When the (110) surface of RuPtP in F-43m (3.9 Å film) is calculated with DFT-HSE06, the average DOS within approximately ±0.2 eV of the Fermi level is 0.709 states/eV per atom.

We ran r²SCAN+rVV10 on Ti₅V₃C₂N₂ in Cm, No. 8 and found that its cell volume per atom is 11.8 Å³/atom.

We ran EAM (force field) on Co₂Cu₅(100) in C2/m, No. 12 (8.2 Å slab) and found that its surface energy σ is 1.81 J/m^2.

When full-Heusler Rh₂NiSn is calculated with TASK, the average DOS within approximately ±0.4 eV of the Fermi level is 0.917 states/eV per atom, the spin polarization near EF is -71.12 % and the maximum site-projected spin moment is 0.898 μB.

We ran DFT-r2SCAN on Mo₃FeS₄ in P1̄, No. 2 and found that its cell volume per atom is 17.0 Å³/atom. As measured, it has a volume of 16.79 Å³/atom (diffraction).

When RuIr₄(101̄1) in R3̄m, No. 166 (9.3 Å slab) is calculated with DFT-HSE06 (remark: doubtful: it includes the strain energy of another functional's geometry), the surface energy σ is 3.31 J/m^2.

When neutral aluminum on the rhodium site in Hf₂RhAl₃ in R3̄m, No. 166 (supercell size: 24 atoms) is calculated with optB86b-vdW, the average DOS within approximately ±0.4 eV of the Fermi level is 0.736 states/eV per atom.

We ran MACE-MPA-0 (machine-learned potential) on the neutral aluminum vacancy (next to 9 Al and 3 Cu) in Cu₂Al₅ in R3̄m, No. 166 (49-atom supercell, Al-rich conditions) and found that its formation energy is 0.68 eV.

When a (001)-cut slab of TiZnBi (approximately 14 Å in thickness, {001}-oriented with respect to the parent tetragonal axes) is calculated with HSE03+SOC, the average DOS within approximately ±0.2 eV of the Fermi level is 0.475 states/eV per atom.

We ran HISS on Hf₃Ta₂Ga₃ in P3̄1m, No. 162 and found that its average DOS within approximately ±0.4 eV of the Fermi level is 0.329 states/eV per atom.

When the (010) surface of Mg3SeTe2 in Cc (13.3 Å film) is calculated with DFT-r2SCAN, the EA is 3.01 eV.

When Ti₄NbW₃Cu₄ in I4mm, No. 107 is calculated with PET-OMat-S (machine-learned potential), the K0 is 165 GPa.